Simulation summary

compound & symmetry & experiment & theory & result \\
\hline
Ca$_6$RuSb$_2$ (calcium ruthenium antimonide) & No. 189 & - & r2SCAN+rVV10 & DOS at the Fermi level (SOC included) 0.31 per eV per atom \\
CoAu2InO6 & C2/c & - & r2SCAN+U & V/N 11 Å3/atom \\
Ba$_2$PtIn$_6$ intermetallic & No. 164 & - & r2SCAN & calculated E$_g$ 0.0 eV \\
Y$_5$NS$_5$ & No. 12 & - & r2SCAN & 450 nm reflectance 13 %; 550 nm reflectance 6 %; 633 nm reflectance 11 %; 650 nm reflectance 13 % \\
C2H3AgN3O4Re & P-1 & volume 12.30 Å³/atom (296 K, diffraction) & r2SCAN+rVV10 & V/N 12 Å3/atom \\
Ca$_2$AgZnN (calcium silver zinc nitride) & No. 11 & - & r2SCAN & ⟨q$_{Bader}$⟩(Ca) 1.37 e; ⟨q$_{Bader}$⟩(Ag) -1.02 e; ⟨q$_{Bader}$⟩(Zn) 0.13 e; ⟨q$_{Bader}$⟩(N) -1.86 e \\
CsMnSbCl6 & P312 & - & r2SCAN+U+rVV10 & valence-band effective DOS at 300 K 1.8e+21 per cm³; splitting between the top valence band and the next same-spin band 0.21 eV; ΔE to VB top of opposite spin 0.06 eV \\
FeNa$_4$Cl$_6$F & No. 216 & - & r2SCAN+U+rVV10 & occupation n_3d per Fe atom 5.7; DOS-weighted average of E − E$_{VBM}$ over occupied Fe 3d states -5.79 eV; occupation n_3p per Cl atom 5.7; DOS-weighted average of E − E$_{VBM}$ over occupied Cl 3p states -1.18 eV; occupation n_2p per F atom 5.8; DOS-weighted average of E − E$_{VBM}$ over occupied F 2p states -2.20 eV \\
ZnNiCoO(PO4)2 & Pnma & - & r2SCAN+U & mean Zn Bader volume 10.6 Å^3; mean Ni Bader volume 8.5 Å^3; mean Co Bader volume 7.1 Å^3; mean P Bader volume 2.8 Å^3; mean O Bader volume 14.0 Å^3 \\
LiTlYBr$_5$ (lithium thallium yttrium bromide) & No. 15 & - & r2SCAN+rVV10 & V/N 33 Å3/atom \\
Hg2SiS4 & I-42m & - & HSE06 & calculated minimum direct band gap 2.39 eV; calculated band gap with SOC 2.23 eV; calculated minimum direct band gap with spin-orbit coupling 2.37 eV \\
Ag$_3$Sc$_3$ZrSe$_8$ (silver scandium zirconium selenide) & No. 166 & - & r2SCAN & first-order pressure coefficient of the electronic gap -44.7 meV/GPa; calculated ∂E$_g$/∂(ln V) 2.53 eV; calculated direct-gap volume deformation potential a$_V$ 2.27 eV; bulk modulus of elasticity 56.6 GPa \\
SmO$_2$H$_2$Cl & No. 62 & - & r2SCAN & electron effective mass for density of states calculations 1.0 mₑ; electron effective density of states (Nc) at 300 K 2.6e+19 per cm³; energy separation between the two lowest conduction bands 0.28 eV; effective mass (holes) 1.9 mₑ; density of states effective mass of holes 2.3 mₑ; valence-band effective DOS at 300 K 8.7e+19 per cm³ \\
Y$_4$N$_2$Te$_3$ & No. 52 & - & r2SCAN+rVV10 & ⟨q$_{Bader}$⟩(Y) 1.94 e; ⟨q$_{Bader}$⟩(N) -1.86 e; ⟨q$_{Bader}$⟩(Te) -1.35 e \\
YSc$_2$Pt$_9$ intermetallic & No. 123 & - & r2SCAN & elastic shear modulus 87.2 GPa; tensile modulus 229 GPa; Poisson's ratio (μ) 0.31; ρ$_{calc}$ 16.5 g/cm3; bulk modulus of elasticity 205 GPa; elastic anisotropy index Aᵁ 0.22 \\
Zr$_2$Se (zirconium selenide) & No. 129 & - & HSE06 & maximum absolute site-projected moment within Zr spheres 0.32 μ_B \\